At the SOGGA level, cubic Cu4Pd3Zn (space group Im-3m) shows a formation energy from the elements of -0.15 eV atom⁻¹.
According to OFR2, tetragonal InAu2Zr3 (space group P4/mmm) has a formation energy from the elements of -0.49 eV atom⁻¹.
According to PET-MAD-S 1.6 (machine-learned potential), Cu2HgSiS4 (space group I-42m) has a formation energy from the elements of -0.52 eV atom⁻¹.
At the rVV10 level, triclinic HgI2Cl (space group P1) shows a formation energy from the elements of -0.60 eV atom⁻¹.
According to RPA@r2SCAN, rhombohedral In3ScS6 (space group R3) has a formation energy from the elements of -1.16 eV atom⁻¹.
According to r2SCAN, Sc2TlO4F (space group C2/m) has a formation energy from the elements of -2.78 eV atom⁻¹.
At the HSE06 level, monoclinic SnCsH2Br (space group Cm) shows a formation energy from the elements of -0.51 eV atom⁻¹.
At the LDA level, trigonal SnCu2Au (space group P3m1) (remark: doubtful: it includes the strain energy of another functional's geometry) shows a formation energy from the elements of 0.22 eV atom⁻¹.
According to RPA@r2SCAN, Ir2RhAg (space group Pmm2) has a formation energy from the elements of 0.25 eV atom⁻¹.
According to HSE06, tetragonal AlCu3S4 (space group I-42m) has a formation energy from the elements of -0.52 eV atom⁻¹.
At the r2SCAN level, RbLiI2 (space group Cmcm) shows a formation energy from the elements of -1.68 eV atom⁻¹.
At the optB88-vdW level, orthorhombic Ti4C3Si (space group Pmm2) shows a formation energy from the elements of -0.32 eV atom⁻¹.
According to r2SCAN+rVV10, tetragonal ordered Ta1.5Nb0.5Re (space group P4/mmm) has a formation energy from the elements of -0.36 eV atom⁻¹.
According to LDA, orthorhombic Al3Au5PdZr3 (space group Imm2) has a formation energy from the elements of -0.67 eV atom⁻¹.
At the HSE06 level, orthorhombic In2BP3 (space group Imm2) shows a formation energy from the elements of -0.14 eV atom⁻¹.
According to rMS-RPBEl, PtSb2 (space group Fm-3m) has a formation energy from the elements of -0.33 eV atom⁻¹. Measurements on PtSb2 (Pa-3) find a formation enthalpy of -159.6 kJ/mol (powder, high-temperature direct synthesis calorimetry).
At the optB86b-vdW level, monoclinic AgSr6N (space group C2/m) (remark: doubtful: it includes the strain energy of another functional's geometry) shows a formation energy from the elements of -0.27 eV atom⁻¹.
According to BEEF-vdW, Zr2S2SeTe (space group P3m1) has a formation energy from the elements of -1.35 eV atom⁻¹.
At the optB88-vdW level, Ag3NbS2TeSe (space group Cm) (remark: doubtful: it includes the strain energy of another functional's geometry) shows a formation energy from the elements of -0.42 eV atom⁻¹.
According to rVV10, trigonal Mo2Ti2S5Se3 (space group P3m1) has a formation energy from the elements of -0.98 eV atom⁻¹.
At the PBEsol level, Ba2N2Cl (space group C2/c) shows a formation energy from the elements of -1.35 eV atom⁻¹.
According to HSE06, trigonal Ca2SrS3 (space group P-3m1) (remark: doubtful: it includes the strain energy of another functional's geometry) has a formation energy from the elements of -2.29 eV atom⁻¹.
According to BEEF-vdW, CuAu-ordered CuInS2 (space group P-4m2) has a formation energy from the elements of -0.54 eV atom⁻¹. In the lab, CuInS2 (I-42d) shows a formation enthalpy of -222 kJ/mol, or -0.574 eV per atom (give or take 0.034, from 902 to 1,110 K, by Knudsen-cell mass spectrometry).
According to MACE-MPA-0 (machine-learned potential), Rb4HgP2 (space group R-3m) has a formation energy from the elements of -0.34 eV atom⁻¹.
According to r2SCAN+SOC, tetragonal ZnCuZr4 (space group P4/mmm) has a formation energy from the elements of -0.17 eV atom⁻¹.
According to LDA, orthorhombic SnSr3Se4 (space group Cmmm) (remark: doubtful: it includes the strain energy of another functional's geometry) has a formation energy from the elements of -1.66 eV atom⁻¹.
At the LDA level, K2Li2TiS4 (space group C222) shows a formation energy from the elements of -1.56 eV atom⁻¹.
At the optPBE-vdW level, In3PAsSb (space group Cm) shows a formation energy from the elements of -0.16 eV atom⁻¹.
According to vdW-DF3-opt1, monoclinic Sb2SeSTe (space group Cc) has a formation energy from the elements of -0.16 eV atom⁻¹.
According to vdW-DF-cx, cubic Ag5Ca (space group F-43m) has a formation energy from the elements of -0.15 eV atom⁻¹.
According to RPA@r2SCAN, cubic RuMoWV (space group F-43m) has a formation energy from the elements of -0.07 eV atom⁻¹.
At the MS2 level, hexagonal Al3Cu2NiZr3 (space group P-62m) shows a formation energy from the elements of -0.55 eV atom⁻¹.